Simulation summary

Co₈RhPt (P4/m) was studied in PBEsol+SOC, where its total magnetic moment per atom equals 1.46 μB/atom.

In experiments on Fe2B (Al2Cu type, I4/mcm) at ambient pressure, the saturation moment per atom is 1.28 μB (bulk magnetic measurements). Within DFT (LDA), tetragonal Fe₂B (I4/mcm) (at 4 gigapascals) is found to have a total magnetic moment per atom of 1.30 μB/atom.

Within DFT-HSE06, NaMoAl₂F₆ (Fm3̄m) is found to have a total magnetic moment per atom of 0.30 μB/atom.

Measurements on NiTiO3 (R-3) find a saturation moment per atom of 0.446 μB (in a saturating field, 1.5 K, pulsed-field magnetisation). ilmenite-type NiTiO₃ was studied in r²SCAN0 (remark: not the ground state), where its total magnetic moment per atom equals 0.40 μB/atom.

Co₃Cu (I4/mmm) was studied in r²SCAN+rVV10, where its total magnetic moment per atom equals 1.43 μB/atom.

double perovskite Ba₂ErSbO₆ was studied in DFT-PBEsol, where its total magnetic moment per atom equals 0.30 μB/atom.

ScVO3 (R3c) was studied in DFT-HSE06, where its total magnetic moment per atom equals 0.40 μB/atom.

Within DFT-r2SCAN, CrMn₂Ga (Fm3̄m) (-1.2% (001) biaxial strain) (remark: doubtful: the run may have ended in a false, metastable or unconverged electronic or spin state) is found to have a total magnetic moment per atom of 2.87 μB/atom.